monoclinic As4 Fe4 Rb1 Sr1 in C2/m, #12 by rSCAN -> net moment 0.82 μB per atom
TiWC in P3m1 by LDA (remark: doubtful: it includes the strain energy of another functional's geometry) -> energy of formation -0.50 eV per atom
CuAu-I ordered In₀.₅Ga₀.₅As, -1.5% strain applied along the [110] axis by PET-MAD-S 1.6 (machine-learned potential) (remark: without LO-TO splitting) -> top optical phonon 240 cm⁻¹
cubic Co1 V2 in Fm3̄m, #225 by MACE-MPA-0 (machine-learned potential) (remark: doubtful: the cell is unstable against strain in DFT) -> elastic constant C11 175.6 GPa, elastic constant C12 107.5 GPa, elastic constant C44 -6.90 GPa
cubic ordered W₀.₅Mo₀.₅O₃ in Fm3̄m, #225 by PBE -> volume 14.0 Å³ per atom
bcc tantalum metal, at a pressure of 20 GPa by PBE -> lattice constant a 3.221 Å, density 17.98 g/cm³, mean distance to the nearest neighbour 2.790 Å, shortest distance from Ta to its first shell of neighbours 2.790 Å, longest distance from Ta to its first shell of neighbours 2.790 Å, change in volume -8.296 % [experiment: Ta (Im-3m) at ambient pressure: density 16.6 g/cm³ (bulk); Ta (bcc, Im-3m) at ambient pressure: a = 3.306 Å (293 K)]
tetragonal Co4 Ni1 Si10 in I4/m, #87, (001)-plane biaxial strain: -1.5% by PBEsol -> lattice constant a 8.281 Å, lattice constant c 5.429 Å, density 5.132 g/cm³, mean distance to the nearest neighbour 2.290 Å, shortest distance from Ni to its first shell of neighbours 2.316 Å, longest distance from Ni to its first shell of neighbours 2.316 Å
CoAl2O4 in Fd-3m by PBEsol (remark: not the ground state) -> net moment 0.43 μB per atom
Ag2FeAs2O7 in Imma by r2SCAN -> net moment 0.00 μB per atom
CuPt-type GaAs₀.₅Sb₀.₅ by LDA -> volume 25.2 Å³ per atom
In3GaSe4 in I-42m by PET-OMAD-S (machine-learned potential) -> volume 25.5 Å³ per atom
rhombohedral copper scandium oxide in R3̄m, #166, at the lattice parameters of CuInO₂ by HSE03+SOC -> calculated band gap 3.43 eV [experiment: unstrained CuScO2 (3-layer polytype, R-3m): optical gap 3.88 eV (powder, UV-vis absorption spectra)]
GaAlN2 in P3m1 by PBE (remark: without LO-TO splitting) -> top optical phonon 688 cm⁻¹
rhombohedral ordered InP₀.₆As₀.₄ in R3m, #160, (0001)-plane biaxial strain: -1.2% by PBEsol (remark: doubtful: the gap is so narrow that the bands may be crossed or inverted) -> calculated smallest direct gap 0.106 eV [experiment: InP0.6As0.4 (alloy, F-43m): band gap 0.93 eV (film, 4 K, photoluminescence)]
wurtzite indium(III) nitride in P6₃mc, #186, (101̄0)-plane biaxial strain: -0.75% by PET-MAD-S 1.6+D3(BJ) (machine-learned potential) -> energy relative to the unstrained cell 1.066 meV/atom, mean in-plane stress, positive in tension -1.562 GPa
orthorhombic Ag1 Al1 in Pmmn, #59, (010)-plane biaxial strain: +2.4% by PBE -> density of states at the Fermi level 0.247 states/eV per atom, energy relative to the unstrained cell 4.522 meV/atom, mean in-plane stress, positive in tension 1.623 GPa